First-principles data

When ordered ZrSi$_{0.5}$Ge$_{0.5}$ (space group P2$_{1}$/m) is calculated with DFT-PBE, the V/N is 18.3 Å3/atom.

When Mg$_{2}$HgZnTe$_{4}$ (space group R3m) is calculated with DFT-PBE, the V/N is 33.8 Å3/atom.

As measured, Ni3Sn (Fm-3m) has a volume of 13.37 Å³/atom (diffraction). When Ni$_{3}$Sn (space group Pmmn) is calculated with DFT-PBEsol, the V/N is 12.4 Å3/atom.

When LiSe (space group P6$_{3}$/mmc) is calculated with PET-OMat-S (machine-learned potential), the V/N is 19.5 Å3/atom.

When ordered Cd$_{0.25}$Zn$_{0.75}$O (space group Pm) is calculated with SevenNet-l3i5 (machine-learned potential), the V/N is 13.5 Å3/atom.

We ran DFT-r2SCAN on ZnCdHg$_{2}$S$_{3}$Se (space group Pmm2) and found that its V/N is 24.9 Å3/atom.

When InAlO$_{3}$ (space group P6$_{3}$/mmc) is calculated with DFT-r2SCAN, the V/N is 10.9 Å3/atom.

We ran PET-OMAD-S (machine-learned potential) on ZrTiSi2 (space group Pmc21) and found that its V/N is 16.0 Å3/atom.